DFT results

Q: What does GGA-PBEsol give for monoclinic CN$_{4}$Ti$_{5}$ (C2/m) (+2.25% shear strain between [001] and [010])?
A: The theoretical band gap is 0.0 eV.

Q: What does GGA-PBEsol give for LiFe6SnGe3 (R3m) (-1.6% biaxial strain in the (0001) plane)?
A: The unit-cell edge length a is 4.972 Å, the cell length c is 19.69 Å, the density is 8.018 g/cm³, the mean distance to the closest neighbouring atom is 2.435 Å, the distance from iron to the closest atom in its first coordination shell is 2.411 Å and the distance from iron to the furthest atom in its first coordination sphere is 3.084 Å.

Q: What does GGA-PBE give for Ag2ClF (P4/mmm)?
A: The density is 5.937 g/cm³, the mean distance to the closest neighbouring atom is 2.563 Å, the unit-cell edge length a is 3.840 Å, the cell length c is 5.126 Å and the mean distance d$_{avg}$ of the 6 nearest atoms from the Ag site is 2.664 Å.

Q: What does vdW-DF-cx give for PHF2 (P212121) (-2.25% biaxial strain in the (001) plane, other dimensions held)?
A: The elastic strain energy is 1.710 meV per atom and the average in-plane normal stress (+ tensile, − compressive) is -1.069 GPa.

Task: estimate the GW (G0W0 from PBE) result for hexagonal Cl$_{3}$La.
Answer: theoretical band gap 7.3 eV
In the lab, it shows a band gap of 7.0 eV.

Task: estimate the GGA-PBE result for monoclinic NiPt$_{3}$Si$_{4}$ (Pm) (-2% biaxial strain in the (010) plane).
Answer: distance from platinum to the furthest atom in its first coordination sphere 2.904 Å and strain component in the direction normal to (010) 2.172 %

Task: estimate the GGA-PBE result for hcp Au.
Answer: DOS near E$_{F}$ (about ±0.2 eV) 0.312 states/eV per atom, ⟨v$_{F}$⟩ 12.82 10⁵ m/s, modulus of rigidity (Hill average) 23.84 GPa, aggregate Young's modulus Y (VRH) 67.58 GPa, ΔE vs. FCC 9.44 meV per atom and Poisson's ratio (Voigt–Reuss–Hill average) 0.417
When Au (Fm-3m) is measured, the Poisson's ratio is 0.423 (polycrystal, drawn rod, static lateral contraction). When Au (fcc, Fm-3m) is measured, the shear modulus is 28 GPa (293 K). When Au (phase not stated) is measured, the Young's modulus is 79 GPa (polycrystal, bonding wire, >99.99% purity).

Q: What does GGA-PBEsol give for 3C-SiC (F-43m) (+3% biaxial strain in the (001) plane)?
A: The density is 3.099 g/cm³, the mean distance to the closest neighbouring atom is 1.912 Å, the distance from silicon to the closest atom in its first coordination shell is 1.912 Å, the distance from silicon to the furthest atom in its first coordination sphere is 1.912 Å and the strain component in the direction normal to (001) is -2.197 %.
When unstrained SiC (β, cubic, F-43m) is measured, the density is 3.21 g/cm³ (theoretical).